How well do first-principles methods describe C10H22Cl2N2O4 (P-1)?

Volume: experiment: 9.33 Å³/atom (120 K, diffraction) | calculated: r²SCAN+rVV10 9.11 Å³/atom